With DFT (r2SCAN), we obtain for MnCo₂ZnC (manganese cobalt zinc carbide) (P4/mmm, no. 123) a PDOS(E_F) of manganese 3d orbitals per eV per atom of Mn of 0.63, a PDOS(E_F) of cobalt 3d orbitals per eV per atom of Co of 1.01, a PDOS(E_F) of zinc 3d orbitals per eV per atom of Zn of 0.019 and a PDOS(E_F) of carbon 2p orbitals per eV per atom of C of 0.27.

Calculations on Y2Ru5Ga9 (I4/mmm) with DFT (r2SCAN) yield a principal component of the electric field gradient at the yttrium site of 11.3 ×10²¹ V/m² and an asymmetry parameter of the electric field gradient at Y of 0.92.

Calculations on LaIrIn₂ intermetallic (Cmcm, no. 63) with DFT (r2SCAN) yield a bare intraband plasma frequency ħω_p of 3.80 eV, a minimum unscreened plasma energy over polarizations of 3.57 eV, a lowest plasmon excitation energy of 12.37 eV, a fraction of incident sunlight absorbed by an opaque specimen of 47 %, a light transmittance τ_v of a 10 nm layer of 23 % and an energy width ΔE of the hyperbolic window of 0.00 eV.

Calculations on NpCrOS₂ (C2/m, no. 12) with DFT (r2SCAN) yield a PDOS(E_F) of chromium 3d orbitals per eV per atom of Cr of 0.009, a PDOS(E_F) of neptunium 6d orbitals per eV per atom of Np of 0.002, a PDOS(E_F) of neptunium 5f orbitals per eV per atom of Np of 0.12, a PDOS(E_F) of oxygen 2p orbitals per eV per atom of O of 0.007 and a PDOS(E_F) of sulfur 3p orbitals per eV per atom of S of 0.004.

With DFT (r2SCAN), we obtain for Y₂NbPt₄Ge₃ (yttrium niobium platinum germanide) (P4̄m2, no. 115) a reflectance dip wavelength of 700 nm and a reflectance R(λ_dip) of 43 %.

Calculations on K₂MnCr₂Se₆ (potassium manganese chromium selenide) (C2/m, no. 12) with r2SCAN+rVV10 yield an avg. Bader charge (K) of 0.80 e, an avg. Bader charge (Mn) of 1.20 e, an avg. Bader charge (Cr) of 1.28 e and an avg. Bader charge (Se) of -0.89 e.

With DFT (r2SCAN), we obtain for FePd₆Au₂ intermetallic (C2/m, no. 12) a distance between the nearest iron and palladium atoms of 2.72 Å, a distance between the nearest palladium and gold atoms of 2.72 Å and a NN Pd–Pd separation of 2.75 Å.

With r2SCAN+rVV10, we obtain for CaY2Te4 (P2/m) an energy separation ΔE to the next valence band of 0.00 eV.

Calculations on Rb₂TlNpSe₄ (rubidium thallium neptunium selenide) (P2/m, no. 10) with r2SCAN+rVV10 yield a calculated E_gap with SO coupling of 0.00 eV.

With r2SCAN + spin-orbit coupling, we obtain for C₁₇H₁₀ClF₄N₃ (P1̄, no. 2) a spin splitting of the valence band of 0.00 meV, a spin-splitting parameter α of the valence band of 0.00 eV Å, a spin splitting of the conduction band of 0.00 meV and a conduction-band spin-splitting coefficient α of 0.00 eV Å.

Calculations on ZrCu₆Zn₆ intermetallic (Immm, no. 71) with DFT (r2SCAN) yield a bulk modulus B of 129 GPa.

Calculations on RbHSO₄ (Pc, no. 7) with r2SCAN shifted to the HSE06 gap yield a direct optical absorption onset E_onset at 1 μm⁻¹ of 8.70 eV, a calculated optical absorption onset relative to E_g of 1.33 eV, a direct optical absorption onset E_onset at 10 μm⁻¹ of 9.56 eV, an α_dir(589 nm) of 0.00 per μm and a maximum theoretical PV efficiency for a 0.5-micrometer-thick absorber (direct absorption only) of 0.0 %.

With DFT (r2SCAN), we obtain for La₂CoPdC (lanthanum cobalt palladium carbide) (P4/mmm, no. 123) (remark: metallic, and in good metals electrons carry most of the heat) a ratio of bulk to shear moduli (K/G) of 2.57, a longitudinal wave velocity of 4.38 km s⁻¹, a shear wave velocity of 2.22 km s⁻¹, an average speed of sound of 2.49 km s⁻¹, a T_Debye of 270 K and a lower limit of lattice thermal conductivity of 0.65 W/(m·K).

Calculations on BaMgCdCl₆ (barium magnesium cadmium chloride) (P3̄1c, no. 163) with r2SCAN+rVV10 yield an effective hole mass parallel to the ab plane of 7.2 m0 and a hole effective mass along c of 17 m0.

Calculations on Ba2CaWO6 (Fm-3m) with hybrid DFT (HSE06) yield a calculated lowest direct bandgap of 4.32 eV, a calculated E_gap with SO coupling of 4.25 eV and a calculated direct band gap with SOC of 4.31 eV. In the lab, Ba2CaWO6 (I4/m) shows an optical gap of 3.6 eV (at room temperature, from the onset of optical absorption).

Calculations on Mn₅SnO₈ (manganese tin oxide) (P1, no. 1) with r2SCAN+U yield a 3d orbital population per Mn atom (occupied states) of 5.1, an occupied Mn 3d band center relative to the valence band maximum of -3.51 eV, a 5s orbital population per Sn atom (occupied states) of 0.7, an occupied Sn 5s band center relative to the valence band maximum of -8.33 eV, a 5p orbital population per Sn atom (occupied states) of 1.0 and an occupied Sn 5p band center relative to the valence band maximum of -5.92 eV.

Calculations on Ag3In (Pmm2) with DFT (r2SCAN) yield a perceptual lightness L* of 91, a color coordinate a* of -1, a b* of 6 and a metric chroma C*_ab of 6.

Calculations on AgC₄N₃ (Ima2, no. 46) with r2SCAN+rVV10 yield a cell volume per atom of 14.8 Å³ per atom.

With r2SCAN+rVV10, we obtain for K₂U₂TiTe₆ (potassium uranium titanium telluride) (C2/m, no. 12) a saturation magnetisation μ_0M_s of 0.18 T and a spin polarization at the Fermi level of 100 %.

Calculations on NaLiPbF6 (P-31c) with DFT (r2SCAN) yield an in-plane (ab) electron effective mass of 1.0 m0 and an electron effective mass along the c axis of 1.2 m0.

Calculations on La₂C₂F (C2/c, no. 15) with DFT (r2SCAN) yield a perceptual lightness L* of 72, a color coordinate a* of -7, a b* of 13 and a metric chroma C*_ab of 15.

Calculations on Mg₃Pt₅ intermetallic (Cmmm, no. 65) with DFT (r2SCAN) yield a cell volume per atom of 15.3 Å³ per atom.

With hybrid DFT (HSE06), we obtain for KNpO₄ (potassium neptunium oxide) (P2₁/c, no. 14) a calculated E_gap of 3.33 eV.

Calculations on CoC2O4·2H2O (C2/c) with r2SCAN+U+rVV10 yield a ratio of bulk to shear moduli (K/G) of 2.00, a longitudinal wave velocity of 4.73 km s⁻¹, a shear wave velocity of 2.59 km s⁻¹, an average speed of sound of 2.89 km s⁻¹, a T_Debye of 414 K and a lower limit of lattice thermal conductivity of 1.3 W/(m·K).